When BaCaTiO4 in Cmcm is calculated with hybrid DFT (HSE06), the calculated minimum vertical gap between the valence and conduction bands is 5.38 eV. We ran an optimally tuned hybrid on LiScSi2O6 clinopyroxene in C2/c and found that its calculated band gap is 8.97 eV. When FeGaIrO6 in Cmmm is calculated with r2SCAN+U, the net spin moment is 0.33 μB per atom. Measurements on MnO (Fm-3m) find a volume of 10.97 Å³/atom (diffraction). When MnO in P21/c is calculated with DFT (r2SCAN), the atomic volume is 12.4 Å³/atom. We ran HSEsol on GeAsSe in Pnna and found that its enthalpy of formation is -0.21 eV/atom. When CaNi2Al2 in I4/mmm is calculated with DFT (r2SCAN), the ρ_calc is 4.10 g/cm3, the E_hull (compound itself excluded from the hull) is 188 meV atom⁻¹, the atomization energy per atom is 4.07 eV/atom and the total DOS at the Fermi energy is 0.62 per eV per atom. When Tl2CrBr4 in P4/mmm is calculated with DFT (r2SCAN), the calculated band gap is 2.19 eV. We ran r2SCAN+rVV10 on Ba(OH)2·H2O in Pm and found that its atomic volume is 10.3 Å³/atom. We ran DFT (r2SCAN) on Li5CoNi2Si4 in P-3m1 and found that its enthalpy of formation is -0.37 eV/atom. We ran r2SCAN+rVV10 on TlMn2Cr2O8 in Cmcm (remark: the magnetic order is undecided) and found that its maximum on-site magnetic moment is 2.59 μB, its magnetic polarization J is 0.68 T, its absolute spin polarisation at the Fermi level is 100 % and its ferromagnetic stabilization energy relative to the lowest competing magnetic order is 1.6 meV per magnetic atom. Experiment gives CoSe (P63/mmc) a cohesive energy of 721 kJ/mol (heats of formation). Experiment gives CoSe (freboldite, P63/mmc) a density of 7.56 g/cm³ (X-ray density). We ran r2SCAN+rVV10 on zinc-blende CoSe and found that its ρ_calc is 5.54 g/cm3, its E_hull (compound itself excluded from the hull) is 31 meV atom⁻¹ and its atomization energy per atom is 4.12 eV/atom. When Sr4ZnTiOs2O12 in P-1 is calculated with DFT (r2SCAN), the atomic volume is 12.2 Å³/atom. We ran r2SCAN+D4 on Si2H5O(OH) in Cc and found that its atomic volume is 11.3 Å³/atom. We ran DFT-PBE on CaCu3Ge4O12 in Im-3 and found that its ρ_calc is 6.03 g/cm3, its E_hull (compound itself excluded from the hull) is 97 meV atom⁻¹ and its atomization energy per atom is 4.63 eV/atom. When BaMgF4 in Cmc21 is calculated with DFT (r2SCAN), the optical dielectric constant calculated with r2SCAN is 2.23. When Ni6Ga2C in Fm-3m is calculated with r2SCAN+rVV10, the net spin moment is 0.00 μB per atom. When MnCu in P4/mmm is calculated with DFT (r2SCAN), the ρ_calc is 7.38 g/cm3, the atomization energy per atom is 3.59 eV/atom and the total DOS at the Fermi energy is 0.40 per eV per atom. When MoGeSb in Pmmn is calculated with DFT (r2SCAN), the calculated band gap is 0.00 eV. We ran PBEsol+DMFT at 600 K with a fixed double counting, paramagnetic on Heusler Co2TiAl in Fm-3m and found that its DMFT-calculated electronic gap of the paramagnet is 0.0 eV, its ratio of the DMFT effective mass to the band mass is 1.7, its DMFT electronic specific heat coefficient per formula unit is 19.5 mJ/(mol K²), its largest instantaneous local magnetic moment along one axis from DMFT is 1.58 μB and its DMFT long-time local moment along one axis in the paramagnetic state, maximum over sites is 0.4 μB. We ran DFT (r2SCAN) on LuY2H4 in R-3m and found that its enthalpy of formation is -0.66 eV/atom. Experiment gives NaMnF3 (Pnma) a density of 3.508 g/cm³ (X-ray density). We ran r2SCAN+U on NaMnF3 in R3m and found that its ρ_calc is 3.16 g/cm3 and its E_hull (compound itself excluded from the hull) is 89 meV atom⁻¹. We ran r2SCAN+rVV10 on CsRb2TlSe2 in P21/m and found that its enthalpy of formation is -1.09 eV/atom. We ran DFT-PBE on NiMnF4 in Cmmm and found that its ρ_calc is 4.23 g/cm3, its E_hull (compound itself excluded from the hull) is 32 meV atom⁻¹ and its atomization energy per atom is 4.24 eV/atom. We ran DFT (r2SCAN) on Li2Pt in P6/mmm and found that its net spin moment is 0.00 μB per atom.